1. BeMnO2 (I-42d): PBE+U ΔEf -2.44 eV/atom
2. CaCu3Ti4O12 (Im-3): r2SCAN+U atomic volume 10.1 Å³ per atom [experiment: volume = 10.09 Å³/atom (diffraction)]
3. Fe6ZnInH2 (Fm-3m), transition: Curie: PBE disordered spins, mean field mean-field TC from the disordered local moment (DLM) state 1461 K
4. CsKPdAs2 (Cmcm): r²SCAN ΔEf -0.66 eV/atom
5. Cs2Cu2TiSe4 (P4_2/mcm): r2SCAN+rVV10 computed smallest valence-to-conduction band separation at the same k-point 1.82 eV
6. CrVS4 (C2/m): r²SCAN (remark: the magnetic order is undecided) max. atomic moment 2.66 μB, spontaneous magnetization 0.27 T, energy change from FM to the most stable non-FM ordering 0.0 meV per magnetic atom
7. NaLi2AlF6 (R3): r²SCAN calculated density 2.93 g/cm3, decomposition energy (negative if stable) 26 meV per atom, crystal binding energy relative to isolated atoms 4.74 eV/atom
8. Cs2Mg(TeO3)2 (R-3m): HISS computed HISS band gap 5.59 eV, computed HISS minimum direct gap minus fundamental gap 0.04 eV
9. Na2C3O7 (C2): HSE atomic volume 12.3 Å³ per atom
10. BaSn5 (P6/mmm): r²SCAN ΔEf -0.28 eV/atom
11. CsMgSb (P4/nmm): GGA-PBE calculated density 4.11 g/cm3, decomposition energy (negative if stable) -226 meV per atom, crystal binding energy relative to isolated atoms 2.23 eV/atom
12. K2NiI6 (P4/mnc), gap: HSE06, wavelength: 589, thickness: 500: an independent-particle absorption spectrum (r2SCAN+rVV10, shifted to HSE06's gap) computed energy of the absorption threshold above the fundamental gap 0.28 eV, polarization anisotropy of the absorption onset 0.29 eV, absorption coefficient at 589 nm 26.16 per μm, photovoltaic efficiency limit for an absorber thickness of 500 nm 11.3 %, RI at 589 nm 0.59, birefringence Δn at 589 nm 0.446
13. Li5MnO4 (C2/m): GGA-PBE max. atomic moment 3.01 μB, spontaneous magnetization 0.00 T, energy change from FM to the most stable non-FM ordering -12 meV per magnetic atom
14. ordered Ga0.2Al0.8As (P2_1): r2SCAN+rVV10 ΔEf -0.56 eV/atom
15. Zn2P2S6 (zinc hexathiohypodiphosphate) (R-3): r2SCANh computed smallest valence-to-conduction band separation at the same k-point 3.61 eV, calculated density 3.08 g/cm3 [experiment: Zn2P2S6 (monoclinic, C2/m): density = 3.24 g/cm³ (calculated from lattice parameters, X-ray)]
16. BaWO4 (barium tungsten oxide) (I4_1/amd): HSE atomic volume 19.4 Å³ per atom